Computed values

Cd2Zn2Se3Te in C2
functional: PBEsol
energy of formation: -0.54 eV/atom

Lu2O3 in Cmcm, -3% biaxial strain in the (010) plane, other dimensions held
functional: r2SCAN
onset of strong absorption (10 per μm): 4.408 eV
reflectance at 589 nm: 13.77 %
refractive index at 589 nm: 2.180
extinction coefficient at 589 nm: 0.000
refractive index at 193 nm: 2.542
extinction coefficient at 193 nm: 0.430
measured: unstrained Lu2O3 (C, Ia-3): refractive index = 1.927 (at 589 nm)

Co4Pd5PtNi2 in P1, P1 order with 35% unlike pairs
functional: PET-OMat-S (machine-learned potential)
energy of formation: 0.04 eV/atom

tungsten diphosphide in I4/mcm
functional: rev-vdW-DF2
volume: 14.7 Å³/atom
measured: WP2 (Cmc21): volume = 14.64 Å³/atom (diffraction)

Cd7STe6 in R3m
functional: Stillinger-Weber (force field)
remark: without LO-TO splitting
top optical phonon: 327 cm-1

YFe2Ge2 in I4/mmm, +1.5% (001) biaxial strain
functional: MVS
net moment: 0.97 μB/atom

SnGeS2Se2 in Cm, +2% biaxial strain in the (100) plane
functional: r2SCAN
calculated smallest direct gap: 0.918 eV

C9H5F3MoO3 in P1, at a pressure of 4 GPa
functional: r2SCAN+D3(BJ)
remark: doubtful
mean electron mass: 7.17 m_e